According to SevenNet-0+D3(BJ) (machine-learned potential), AsFO (#4) (starting from the P21 structure) has a B0 of 13 GPa.

According to DFT (PBEsol), CuInO₆Si₂ (#146) ((0001)-plane biaxial strain: -0.5%) (remark: doubtful) has a hole conductivity effective mass (directional harmonic mean) of 4.101 m0.

At the DFT (PBEsol) level, Cd₃SSnTe₃ (#156) shows a V/N of 32.6 Å³ per atom.

At the MACE-MPA-0 (machine-learned potential) level, CsKNa₂Te₂ (#99) shows a V/N of 38.3 Å³ per atom.

At the DFT (r2SCAN) level, Na₂SnTe₄Zn (#82) (remark: doubtful) shows an electron effective mass m* of 1.05 m0.

According to DFT (r2SCAN), Cs2CaMn2Te4 (C2/m) has a V/N of 37.3 Å³ per atom.

At the hybrid DFT (HSE06) level, inverse perovskite Ca₃OSn shows a V/N of 22.6 Å³ per atom. As measured, it has a volume of 22.59 Å³/atom (diffraction).

At the DFT (r2SCAN) level, trigonal barium disilicide (-0.8% uniaxial strain parallel to [112̄0]) shows a V/N of 25.4 Å³ per atom. Experiment gives unstrained BaSi2 (P-3m1) a volume of 25.20 Å³/atom (diffraction).